compound & space group & theory & mean atomic volume [A^3/atom] & experimental value \\
\hline
Tl2PbHfS4 & C2/c & r²SCAN+rVV10 & 25 & volume = 25.19 Å³/atom (296 K, diffraction) \\
GdRhSb & Pnma & r2SCAN & 22 & - \\
Li2GeWO6 & Pnn2 & r2SCAN & 10 & - \\
Sb3S4I & P21/m & r²SCAN+rVV10 & 27 & - \\